Computed values

| Formula | Space group | Case | Theory | Remark | Result | experiment |
|---|---|---|---|---|---|---|
| NiPdAu2Sn8 | I4/mmm | - | DFT-r2SCAN | - | volume 23.3 Å³ per atom | - |
| scheelite-type SrMoO4 | I41/a | - | DFT-PBEsol | - | lowest optical phonon at the zone centre (negative if imaginary) 90.49 cm⁻¹; mean electronic relative permittivity 3.746; long-wavelength refractive index (mean over directions) 1.935; birefringence (extraordinary less ordinary index) 0.008 | refractive index 1.91 (at 589 nm) |
| VW2C2 | Immm | - | HSE12s+SOC | - | density of states within about 0.2 eV of the Fermi level 0.316 states/eV per atom | - |
| Zr2WNi | P4/mmm | - | DFT-HSE06 | - | volume 17.6 Å³ per atom | - |
| CsNaCrCl6 | P312, No. 149 | cell parameters taken from CsNaMoCl6 | SevenNet-0 (machine-learned potential) | doubtful: it relaxed to a cell whose proportions differ from the given one's by over 8% | lowest optical phonon at the zone centre (negative if imaginary) -29.33 cm⁻¹ | - |
| Be2Zn3Se3Te2 | R3m, No. 160 | - | DFT-HSE06 | - | calculated smallest direct gap 1.777 eV | - |
| Ga7P2As3Sb2 | R3m | - | PET-OMAD-S+D3(BJ) (machine-learned potential) | - | formation energy -0.20 eV per atom | - |
| Cu2NiZrO4 | P2/m, No. 10 | - | PET-OMat-S (machine-learned potential) | - | volume 12.7 Å³ per atom | - |
| Ni7Ag | Fm-3m | on the lattice of Pd7Ag | DFT-r2SCAN | - | mean distance to the nearest neighbour 2.779 Å; mean distance from the Ni site to its 12 nearest neighbours 2.779 Å | - |
| Sc3InAl2N6 | Pmmm | - | DFT-r2SCAN | - | formation energy -1.45 eV per atom | - |
| hexagonal MoP | - | biaxially strained by +1.5% in the (11-20) plane | DFT-HSE06 | - | calculated band gap 0.00 eV | unstrained MoP (P-6m2): band gap 0 eV (a metal, no gap) |
| ordered Hg0.25Zn0.75Se0.25Te0.5S0.25 | Pm, No. 6 | - | DFT-r2SCAN | doubtful | hole mass (harmonic mean over directions) 0.473 m_e | - |
| La2Ge2S | R-3m, No. 166 | - | DFT-HSE06 | - | volume 24.6 Å³ per atom | - |
| Y2C | P-3m1, No. 164 | - | DFT (LDA) | - | density of states within about 0.2 eV of the Fermi level 1.030 states/eV per atom; mean Fermi velocity 2.277 10⁵ m/s | - |
| ordered In0.6Ga0.4Bi | R3m, No. 160 | cell parameters taken from In3Ga2Sb5 | DFT-r2SCAN | - | density of states within about 0.2 eV of the Fermi level 0.051 states/eV per atom | - |
| ordered Zr0.5Ti0.5Ge | P2/m, No. 10 | - | DFT-PBEsol | - | lowest optical phonon at the zone centre (negative if imaginary) 80.82 cm⁻¹ | - |
| CdPb3Sn2Se6 | Pm, No. 6 | at 3 GPa | DFT-PBEsol | - | lattice constant a 5.921 Å; lattice constant b 4.143 Å; lattice constant c 12.44 Å; density 7.864 g/cm³; mean distance to the nearest neighbour 2.888 Å; mean distance from the Se site to its 6 nearest neighbours 2.942 Å | - |
| Ta5W | Cmmm, No. 65 | - | EAM (force field) | - | volume 17.6 Å³ per atom | - |
| NbNO | I41md, No. 109 | - | DFT-PBEsol | - | calculated band gap 1.04 eV | NbNO (P21/c): band gap 2.1 eV (film) |
| antiperovskite Mn4N | Pm-3m | +0.5% uniaxial strain along [001] | DFT (LDA) | - | net magnetic moment 2.18 μB per atom | unstrained Mn4N (Pm-3m): saturation moment per atom 0.2 μB |
| ordered PbS0.2Te0.8 | R-3m, No. 166 | - | DFT-PBEsol | - | calculated smallest direct gap 0.547 eV | - |
| alpha-SnS | Pnma, No. 62 | biaxially strained by +2.4% in the (010) plane, cell otherwise fixed | DFT-HSE06 | - | calculated smallest direct gap 1.952 eV | unstrained SnS (orthorhombic, Pnma): smallest direct gap 1.3 eV (bulk) |
| In3Ga3SSe5 | Cm, No. 8 | - | MS0 | - | mean electron effective mass 0.16 electron masses | - |
| Au2Pd2SnSb | R3m, No. 160 | - | DFT-PBEsol | - | volume 20.5 Å³ per atom | - |
| ZnTe | P6422, No. 181 | biaxially strained by +2.4% in the (11-20) plane, cell otherwise fixed | DFT (LDA) | - | lowest optical phonon at the zone centre (negative if imaginary) 49.13 cm⁻¹ | - |
| HfPdNiAl | F-43m, No. 216 | - | DFT-HSE06 | - | calculated band gap 0.00 eV | - |
| FrCs2I3Cl6 | C2/m | - | DFT-r2SCAN | - | mean distance from Fr to its 8 nearest neighbours 3.728 Å; mean distance from Cs to its 8 nearest neighbours 3.699 Å | - |
| V5Pb | Cmmm, No. 65 | - | DFT-PBEsol | - | lowest optical phonon at the zone centre (negative if imaginary) 110.3 cm⁻¹ | - |
| BaSiP2O8 | C2/m | -2% uniaxial strain along [010] | DFT-r2SCAN | - | lattice constant a 7.992 Å; lattice constant b 4.874 Å; lattice constant c 7.695 Å; density 3.950 g/cm³; mean distance to the nearest neighbour 1.649 Å; shortest distance from Ba to its first shell of neighbours 2.781 Å | - |
| ordered KNa0.5Li0.5ZnO2 | Cm, No. 8 | cell parameters taken from Rb2NaLiZn2O4 | DFT-r2SCAN | - | mean distance to the nearest neighbour 2.146 Å; mean distance from the K site to its first shell of neighbours 3.112 Å | - |
| SrPtGe3 | I4mm | - | DFT-PBEsol | - | density of states within about 0.2 eV of the Fermi level 0.320 states/eV per atom | - |
| Rh2In3 | P-3m1, No. 164 | [0001] axis strained uniaxially by -2.4% | DFT-HSE06 | - | density of states within about 0.2 eV of the Fermi level 0.534 states/eV per atom; energy relative to the unstrained cell 6.859 meV/atom; uniaxial stress, positive in tension -4.685 GPa | - |